Calculated properties

Task: estimate the r2SCAN result for ThIn2F6 in P-62m.
Answer: volume per atom 17.3 Å^3/atom

Q: What does HSE06 give for Ag2In2SeTe3 in C2?
A: The volume per atom is 32.7 Å^3/atom.

Q: What does PET-OMat-S (machine-learned potential) give for Sc3AuGa3Si2 in P-62m?
A: The volume per atom is 17.8 Å^3/atom.

Q: What does HISS give for In3Al2P3Sb2 in R3m?
A: The volume per atom is 26.6 Å^3/atom.

Task: estimate the PET-OMat-S (machine-learned potential) result for In7P2As2Sb3 in R3m (-2.4% [0001] uniaxial strain).
Answer: volume per atom 31.2 Å^3/atom

Q: What does PET-OMat-S (machine-learned potential) give for CsPt2Se3 in R-3m?
A: The volume per atom is 29.9 Å^3/atom.

Task: estimate the PET-OMAD-S (machine-learned potential) result for W4MoC5 in Amm2.
Answer: volume per atom 10.3 Å^3/atom

Task: estimate the TM result for α-cristobalite-like CO2 in P41212.
Answer: volume per atom 7.5 Å^3/atom
Experimentally, CO2 (Pa-3) has a volume of 14.82 Å³/atom (150 K, diffraction).

Q: What does PBEsol give for Nb5Mo3 in P4/mmm (under biaxial strain of -2% in the (100) plane)?
A: The volume per atom is 16.2 Å^3/atom.

Q: What does HSE06 give for Mg2LaY3 in P4/mmm?
A: The volume per atom is 30.7 Å^3/atom.

Task: estimate the HSE06 result for CaCoPtO6 in P312.
Answer: volume per atom 12.1 Å^3/atom

Q: What does HSE06 give for CaMgS2 in Cmcm?
A: The volume per atom is 22.3 Å^3/atom.